Simulation summary

Formula, Symmetry, Case, observed, Theory, Remark, Result
rhombohedral MgCN₂, R3̄m, -, -, HSE06@PBE, -, calculated largest gap near EF 5.091 eV; calculated gap between the highest occupied and lowest unoccupied levels 5.091 eV
hexagonal-diamond Ge, P6₃/mmc, under -2% of biaxial strain in the (0001) plane, -, PBE0, -, calculated largest gap near EF 1.035 eV; calculated gap between the highest occupied and lowest unoccupied levels 1.035 eV
wurtzite GaN, -, -, "band gap 3.4 eV (wurtzite, optical)", DFT-LDA, -, calculated largest gap near EF 1.947 eV; calculated gap between the highest occupied and lowest unoccupied levels 1.947 eV
rhombohedral GeSb₂S₂Te₂, R3m, "lead-on-antimony substitution (PbSb) (next to 3 S and 3 Te), 1 in 8", -, rev-vdW-DF2, -, calculated largest gap near EF 0.358 eV; calculated gap between the highest occupied and lowest unoccupied levels 0.000 eV
tetragonal γ-AlLiO₂, -, "neutral aluminum monovacancy (VAl), 32-atom cell", -, GGA-PBEsol, -, calculated largest gap near EF 4.183 eV; calculated gap between the highest occupied and lowest unoccupied levels 0.315 eV
triclinic AlGa₃InBP₆, P1, -, -, HSE06@PBE, -, calculated largest gap near EF 1.913 eV; calculated gap between the highest occupied and lowest unoccupied levels 1.913 eV
trigonal Mg₂AsCl, P3m1, under -1.2% of biaxial strain in the (0001) plane (on the ordered crystal's own axes), -, GGA-PBE, -, calculated largest gap near EF 1.192 eV; calculated gap between the highest occupied and lowest unoccupied levels 1.192 eV
Ga4Se3S, P3m1, "neutral S-on-Se antisite (site 4 of 6), 48-atom cell", -, PBE0@PBE, -, calculated largest gap near EF 2.426 eV; calculated gap between the highest occupied and lowest unoccupied levels 2.426 eV
O3-NaCoO2, R-3m, -, -, rSCAN, -, calculated largest gap near EF 1.326 eV; calculated gap between the highest occupied and lowest unoccupied levels 1.326 eV
2H-PbI₂, P3̄m1, "gallium-on-lead substitution (GaPb), under -0.75% of biaxial strain in the (0001) plane, 1 in 9", "undoped PbI2 (hexagonal, P-3m1): band gap 2.57 eV", PBEsol+D3(BJ), -, calculated largest gap near EF 1.341 eV; calculated gap between the highest occupied and lowest unoccupied levels 0.033 eV
rhombohedral InNaSe₂, R3̄m, "neutral copper interstitial defect (Cuᵢ), 28-atom cell", -, PW91, -, calculated largest gap near EF 0.810 eV; calculated gap between the highest occupied and lowest unoccupied levels 0.000 eV
orthorhombic GeSi₂N₄, Imma, "neutral germanium monovacancy (VGe), 28-atom cell", -, GGA-PBEsol, "doubtful: the moment doesn't fit the electron count, so bands are partly filled on this k-mesh", calculated largest gap near EF 1.353 eV; calculated gap between the highest occupied and lowest unoccupied levels 0.000 eV
tetragonal GeSi₁₁, P4̄m2, -, -, GGA-PBEsol, -, calculated largest gap near EF 0.441 eV; calculated gap between the highest occupied and lowest unoccupied levels 0.441 eV
cubic SnSi₃C₄, P4̄3m, "gallium-on-tin substitution (GaSn), 1 in 4", -, GGA-PBEsol, -, calculated largest gap near EF 1.668 eV; calculated gap between the highest occupied and lowest unoccupied levels 0.000 eV
β-Si₃N₄, P6₃/m, "oxygen-on-nitrogen substitution (ON) (site 1 of 2), 1 in 16", undoped Si3N4 (amorphous): band gap 5.0 eV (298 K), PBE+D3(BJ), -, calculated largest gap near EF 3.848 eV; calculated gap between the highest occupied and lowest unoccupied levels 0.000 eV
alpha-quartz SiO₂, P3₂21, -, "band gap 9.0 eV (quartz, approximate)", mBJ, -, calculated largest gap near EF 8.553 eV; calculated gap between the highest occupied and lowest unoccupied levels 8.553 eV
orthorhombic Al₂In₂As₃P, Fmm2, "mercury-on-indium substitution (HgIn), 10% Hg", -, GGA-PBE, -, calculated largest gap near EF 0.557 eV; calculated gap between the highest occupied and lowest unoccupied levels 0.000 eV
trigonal Cd₄SSe₂Te, P3m1, "neutral selenium monovacancy (VSe) (site 1 of 2), 32-atom cell", -, r2SCAN meta-GGA, -, calculated largest gap near EF 0.802 eV; calculated gap between the highest occupied and lowest unoccupied levels 0.802 eV
La4S3Se3, Pmc21, -, -, PBE+D3, -, calculated largest gap near EF 0.513 eV; calculated gap between the highest occupied and lowest unoccupied levels 0.513 eV
trigonal AlGa₂In₃N₆, P3m1, "neutral nitrogen monovacancy (VN) (site 2 of 6), 36-atom cell", -, GGA-PBE, -, calculated largest gap near EF 0.611 eV; calculated gap between the highest occupied and lowest unoccupied levels 0.000 eV
HfZrS3Se, P3m1, "Te substituting for S (site 1 of 3), 1 in 12", -, GGA-PBE, -, calculated largest gap near EF 0.408 eV; calculated gap between the highest occupied and lowest unoccupied levels 0.408 eV
HfZrSnS6, P3m1, -, -, r2SCAN+rVV10, -, calculated largest gap near EF 1.070 eV; calculated gap between the highest occupied and lowest unoccupied levels 1.070 eV
Sc2Ge2S5, P-3m1, "Cl substituting for S (next to 3 Ge and 3 Sc), 1 in 20", -, rev-vdW-DF2, "doubtful: the moment doesn't fit the electron count, so bands are partly filled on this k-mesh", calculated largest gap near EF 0.304 eV; calculated gap between the highest occupied and lowest unoccupied levels 0.000 eV
HfGe3O8, Cmmm, -, -, TASK, -, calculated largest gap near EF 3.375 eV; calculated gap between the highest occupied and lowest unoccupied levels 3.375 eV
tetragonal Al₂GaInN₄, P4̄2m, "neutral native nitrogen interstitial (Nᵢ), 32-atom cell", -, DFT-LDA, -, calculated largest gap near EF 0.622 eV; calculated gap between the highest occupied and lowest unoccupied levels 0.433 eV
tetragonal GaAlAs₂, I4̄m2, "tin-on-aluminum substitution (SnAl), 1 in 8", -, DFT-LDA, -, calculated largest gap near EF 0.294 eV; calculated gap between the highest occupied and lowest unoccupied levels 0.000 eV
orthorhombic ZnCdSiO₄, I2₁2₁2₁, "antimony-on-silicon substitution (SbSi), 1 in 4", -, PBE+D3, -, calculated largest gap near EF 1.364 eV; calculated gap between the highest occupied and lowest unoccupied levels 0.000 eV
hexagonal Ge₃Si₃N₈, P6̄, "neutral nitrogen monovacancy (VN) (next to 3 Ge), 28-atom cell", -, PBE+D3(BJ), doubtful, calculated largest gap near EF 1.606 eV
trigonal YLaO₃, P3m1, "zirconium-on-yttrium substitution (ZrY), 1 in 6", -, HSE06@PBE, -, calculated largest gap near EF 4.225 eV; calculated gap between the highest occupied and lowest unoccupied levels 0.883 eV; net spin magnetisation per cell 1 Bohr magnetons; largest local magnetic moment (spin contribution) 0.152 Bohr magnetons
monoclinic NbTaLu₂O₈, P2, -, -, GGA-PBE, -, calculated largest gap near EF 3.490 eV; calculated gap between the highest occupied and lowest unoccupied levels 3.490 eV
monoclinic Al₁₀CuLiO₁₆, P2/m, "zinc-on-aluminum substitution (ZnAl) (site 4 of 5), 1 in 10", -, PBE0, doubtful, calculated largest gap near EF 4.254 eV
Pb2SSe, Pmm2, "neutral S-on-Se antisite, 32-atom cell", "undoped PbS0.5Se0.5 (alloy, Fm-3m): band gap 0.33 eV (300 K)", HSE06@PBE, -, calculated largest gap near EF 0.597 eV; calculated gap between the highest occupied and lowest unoccupied levels 0.597 eV